Calculated properties

* Ti10Ga3Sb3 (titanium gallium antimonide) (Fmm2): DFT-PBEsol Allen–Dynes logarithmic average frequency 18.6 meV, clean-limit London penetration depth 110 nm, ξ_clean 1699 nm, λ⟨ω²⟩ 176 meV²
* Hf3ZrO (hafnium zirconium oxide) (C2/m): DFT-r2SCAN magnetization M 0.0 μB per atom
* SmRuC2 (Cmcm): DFT-r2SCAN maximum phonon frequency ω_max at the Gamma point (no NAC) 1310 cm^-1, lowest optical phonon frequency 107 cm^-1, root mean square phonon frequency ω_rms 473 cm^-1
* Gd3AlO6 (P-1): DFT-r2SCAN average volume per atom 13 Å^3/atom
* LaLu(PO4)2 (I-4m2): DFT-HSE06 E_form -3.1 eV/atom
* Ca3PbS4 (calcium lead sulfide) (Pmmm): perturbation theory for the dielectric response (r2SCAN) ε_∞ (polaron model input) 6.08
* GaV2O6 (gallium vanadium oxide) (Cm): r2SCAN+U calculated direct band gap 0.67 eV, calculated band gap including spin-orbit coupling 0.60 eV
* corundum-type Ta2Mg4O9: r2SCAN with the gap of HSE06, with independent particles film extinction coefficient at 532 nm 0.00, film refractive index at 532 nm 1.93
* LaNi2GeSb (P4/nmm): r2SCAN+rVV10 B_0 118 GPa
* TaNb3V4O20 (tantalum niobium vanadium oxide) (Pm): a fit to the RPA's screening (on r2SCAN's bands) range-separation parameter μ 1.18 Å⁻¹
* ScGaO3 (scandium gallium oxide) (P63cm): r2SCAN+rVV10, for one domain at 0 K abs(d_33) 2.1 pC/N
* Ba2InSbO6 (Fm-3m): r2SCAN+rVV10 magnetization M 0.0 μB per atom
* A15 SnMo3 (Pm-3n): DFT-PBEsol E_form 0.0 eV/atom
* Gd2MoO6 (C2/c): DFT-r2SCAN average volume per atom 13 Å^3/atom
* CaMg2Bi2 (P-3m1): DFT-r2SCAN B_0 39 GPa; vs measured: bulk modulus = 37 GPa (synchrotron XRD in a diamond anvil cell)
* AgHg2AlS4 (silver mercury aluminum sulfide) (I-4), temperature: 300: Boltzmann equation in PBEsol isotropic average of κ_ph at room temperature from the Peierls-Boltzmann equation at the PBEsol level 0.65 W/m·K, lowest directional κ_L at room temperature from the PBEsol phonon Boltzmann transport equation 0.59 W/m·K, ratio of κ_ph in the most conductive direction to that in the least conductive (300 K, Boltzmann equation, PBEsol) 1.17, PBEsol-BTE average phonon linewidth normalized by frequency at room temperature 5.05 %, coherence fraction κ_C/κ_L at room temperature (PBEsol, BTE) 18.44 %
* CaTm2Te4 (calcium thulium telluride) (P2/m), (1 1 0) slab: DFT-r2SCAN specific surface energy 0.5 J m-2
* BaBiBS4 (C2/m), (100) surface: DFT-r2SCAN ionization potential 5.6 eV
* Li3BiS3 (lithium bismuth sulfide) (P-31m): DFT-r2SCAN density 3.84 g/cm^3, E_hull (compound itself excluded from the hull) 53 meV/atom, E_coh 3.35 eV/atom
* KPdP (potassium palladium phosphide) (P213): DFT-r2SCAN density 4.28 g/cm^3, E_hull (compound itself excluded from the hull) 11 meV/atom, E_coh 3.35 eV/atom, electronic density of states at the Fermi level N(E_F) 0.217 per eV per atom
* triniobium aluminide (P63/mmc): r2SCAN, from the Fermi surface directionally averaged Drude plasma energy 3.89 eV
* WRu3 (P63/mmc): phonons alone in PBEsol, at 300 K electronic mean free path ℓ at room temperature 3.9 nm
* AuAlS2 (gold aluminum sulfide) (R-3m): a photodiode's simulation (drift-diffusion, with HSE06's gap and AMSET on r2SCAN's bands) photodiode cut-off frequency 11.96 GHz, η × f_3dB 11.96 GHz, photocurrent density at saturation 563.8 A/cm², QE at 355 nm 100 %
* Sr5Nb2O10 (strontium niobium oxide) (Cmc21): r2SCANh magnetization M 0.0 μB per atom